First-principles data

We ran r²SCAN on tetragonal Zr₅O₈Se₂ (I4̄m2) and found that its formation enthalpy is -3.25 eV atom⁻¹. When Mg(OH)2 (Pmn21) is calculated with r²SCAN, the mass density is 2.53 g cm⁻³, the decomposition energy ΔEd (compound minus competing phases) is 56 meV/atom and the cohesive energy (E_coh) is 4.23 eV atom⁻¹. As measured, Mg(OH)2 (P-3m1) has a cohesive energy of 2007 kJ/mol (standard enthalpy of atomisation). As measured, Mg(OH)2 (brucite, P-3m1) has a density of 2.39 g/cm³. We ran r²SCAN+rVV10 on cubic Na₆PS₅I (F4̄3m) and found that its cell volume per atom is 28.1 Å³ per atom. When triclinic Cs₂Os₂O₉ (P1) is calculated with r²SCAN, the formation enthalpy is -1.34 eV atom⁻¹. We ran r²SCAN+rVV10 on Ni(NH3)2I2 (Imm2) and found that its maximum local magnetic moment is 1.44 μ_B, its saturation magnetization is 0.00 T and its E(lowest non-FM order) − E(FM) is -111 meV per magnetic atom. We ran optB86b-vdW on monoclinic HgPdSe₂ (C2/m) and found that its mass density is 8.27 g cm⁻³ and its decomposition energy ΔEd (compound minus competing phases) is 49 meV/atom. When hexagonal TiMn₆Ga₂Ge₄ (P6/mmm) is calculated with PBE, the maximum local magnetic moment is 2.05 μ_B, the saturation magnetization is 0.71 T and the absolute spin polarisation at the Fermi level is 31 %. We ran r²SCAN+U on monoclinic Mn₂O₃ (dimanganese trioxide) (C2/m) and found that its net magnetization is 0.00 μ_B/atom. When orthorhombic KAuO₂ (potassium aurate) (Pmmm) is calculated with rev-vdW-DF2, the cell volume per atom is 15.9 Å³ per atom. Measurements on it find a volume of 15.75 Å³/atom (diffraction). We ran r²SCAN+rVV10 on rhombohedral RbLiLu₂S₄ (R3̄m) (gap: HSE06, wavelength: 589, thickness: 500) and found that its calculated Kane energy EP of the lowest direct interband transition is 0.00 eV. We ran r²SCAN+rVV10 on monoclinic Pb₃H₂S₃Br₂ (Cm) and found that its calculated energy band gap is 0.92 eV. We ran a learned potential, which relaxed it where DFT didn't on YO2H (P63mc) and found that its MLIP-relaxed volume is 10.59 Å³ per atom, its formation energy after relaxation with a machine-learned potential only is -2.794 eV atom⁻¹ and its MLIP hull distance at the MLIP-optimized geometry is 172 meV/atom.